Formula & Space group & System & Functional & Remark & Calculated energy gap [eV] & experiment \\
\hline
C$_4$H$_{12}$Br$_6$O$_4$Ta$_2$ & P-1, #2 & - & DD-RSH-CAM & - & 5.07 & - \\
YNi$_2$TaO$_6$ & R3, #146 & - & r2SCAN & - & 2.42 & - \\
TiTe2 & P63mc & - & LDA+SOC & - & 0.00 & TiTe2 (P-3m1): band gap 0 eV (metallic, no gap) \\
CsSrCaO$_6$Br & R3, #146 & - & HSE06 & - & 3.38 & - \\
SrMg$_5$P$_4$ & P-3m1, #164 & - & HSEsol & - & 1.82 & - \\
AsOF & Cc, #9 & +3% biaxial (100) strain at constant perpendicular cell length & DD-r2SCANH & - & 7.60 & - \\
Ta4V6SnSi & P-3m1 & - & MS2 & - & 0.00 & - \\
Pb$_6$Cd$_4$Se$_4$TeS$_5$ & Pm, #6 & uniaxial [100] strain of -4.5% & LC-ωPBE & doubtful: the step to a band edge, which was taken from another method's bands, may not hold here & 4.65 & - \\